Calculated properties

Task: estimate the HSE06+D3 result for ruthenocene (C₁₀H₁₀Ru).
Answer: volume 10 Å³/atom
Measurements on it find a volume of 9.71 Å³/atom (292 K, diffraction).

Task: estimate the LAK result for trigonal Sc₃As₂S (P3̄m1).
Answer: volume 20 Å³/atom

Q: What does DFT-r2SCAN give for alpha-Zn₂V₂O₇?
A: The volume is 13 Å³/atom.
Experimentally, Zn2V2O7 (C2/m) has a volume of 12.71 Å³/atom (diffraction).

Q: What does DFT-PBEsol give for LiO (Fm-3m)?
A: The volume is 8 Å³/atom.
Experimentally, LiO (P63/mmc) has a volume of 8.37 Å³/atom (diffraction).

Q: What does r2SCAN+D3(BJ) give for B3N2Sb (Fmm2)?
A: The volume is 14 Å³/atom.

Task: estimate the r2SCAN+rVV10 result for hexagonal Zr₂InN (P6₃/mmc).
Answer: volume 17 Å³/atom

Task: estimate the BEEF-vdW result for MoPt2-type VPt2 (Immm).
Answer: volume 15 Å³/atom
As measured, it has a volume of 14.39 Å³/atom (diffraction).

Q: What does PET-OMAD-S (machine-learned potential) give for orthorhombic ordered Hf₀.₇₅Zr₀.₂₅Ru (Pmmm)?
A: The volume is 17 Å³/atom.

Task: estimate the DFT-PBEsol result for orthorhombic CdSiAs₂ (Amm2).
Answer: volume 24 Å³/atom

Q: What does DFT-HSE06 give for KCd2InS4 (I-42m)?
A: The volume is 28 Å³/atom.

Task: estimate the optB88-vdW result for tetragonal CoCuIn (I4mm) (under 4 GPa).
Answer: volume 14 Å³/atom

Q: What does DFT-HSE06 give for rhombohedral Cr₃Mo₃Sn₂ (R3̄)?
A: The volume is 15 Å³/atom.